Computed values

Within HSEsol, orthorhombic HfCuNaS3 (space group Cmcm, #63) is found to have a calculated direct gap Eg^dir of 1.55 eV, a crystal density of 5.29 g/cm³ and a signed distance to the hull of all other phases (positive above) of 6 meV atom⁻¹. When HfCuNaS3 (Pnma) is measured, the band gap is 1.5 eV (powder, diffuse reflectance). Within optB86b-vdW, orthorhombic SbSeBr (space group Pnma, #62) is found to have a calculated direct gap Eg^dir of 1.04 eV. orthorhombic CrPtLiO4 (space group Imma, #74) was studied in HSE06 hybrid DFT, where its calculated direct gap Eg^dir equals 3.30 eV. orthorhombic BaGeO4H2 (space group Fdd2, #43) was studied in HSE06 hybrid DFT, where its calculated direct gap Eg^dir equals 5.77 eV. Within r2SCAN meta-GGA, orthorhombic VPa2BaN5 (space group Immm, #71) is found to have a calculated direct gap Eg^dir of 0.72 eV. Within r²SCAN+U, NiCoCl4 (space group Imma) is found to have a calculated direct gap Eg^dir of 3.27 eV. trigonal Au3KTe2 (space group P-3m1, #164) was studied in HSE06 hybrid DFT, where its calculated direct gap Eg^dir equals 1.97 eV. Within HSE06+D3, orthorhombic PbO (space group Cmc21, #36) is found to have a calculated direct gap Eg^dir of 2.25 eV, a crystal density of 9.84 g/cm³ and a signed distance to the hull of all other phases (positive above) of 56 meV atom⁻¹. Measurements on PbO (P4/nmm) find a smallest direct gap of 2.84 eV (300 K, optical absorption). Measurements on PbO (phase not stated) find a density of 9.6 g/cm³.